Within PBEsol, harmonic, Lu2SnC MAX phase (element: Sn) is found to have a PBEsol frequency of the lowest zone-center optical mode (imaginary given as negative) of 40 cm-1, a GGA-PBEsol frequency of the top Gamma-point phonon excluding the LO shift of 511 cm-1, a PBEsol frequency of the softest cell-doubling mode (negative values denote imaginary modes) of 25 cm-1, a most negative phonon frequency (PBEsol, 0 if no imaginary modes) of 0 cm-1, a maximum phonon frequency (PBEsol) of 549 cm-1 and an average phonon wavenumber in GGA-PBEsol of 190 cm-1.
Within r²SCAN, from the optical spectrum, Th2Pb (#140) (wavelength: 633, thickness: 10) is found to have a conduction-electron plasma energy of 3.60 eV.
UOBr4 (#87) was studied in r²SCAN+D4, where its volume equals 31 Å3/atom.
lead titanium oxide (#160) was studied in r2SCAN, where its density ρ equals 8.03 g/cm^3 and its cohesive energy equals 5.74 eV/atom. In the lab, PbTiO3 (P4mm) shows a density of 7.9 g/cm³ (single crystal).
beta-MgMoO4 (C2/m) was studied in HSE06, where its calculated smallest direct gap equals 5.21 eV. In experiments on it, the band gap is 4.97 eV (single crystal, optical absorption edge).
Within a learned potential, on a structure that the potential relaxed and DFT didn't, NaZnCo3O5 (#10) is found to have a volume after relaxation with a machine-learning interatomic potential instead of DFT of 9.53 Å3/atom, a MLFF formation energy E_form of the MLFF-optimised structure without DFT re-optimisation of -1.415 eV/atom and a machine-learned force field energy above the hull of competing phases (MLFF-optimised geometry, not optimised by DFT) of 82 meV per atom.
Within PBEsol, calcite-type aluminium orthoborate is found to have a magnetization M of 0.0 μB per atom.
Within r²SCAN+rVV10, WOSBr (#5) is found to have a density ρ of 6.37 g/cm^3, a decomposition energy (negative if stable) of 28 meV per atom and a cohesive energy of 5.24 eV/atom.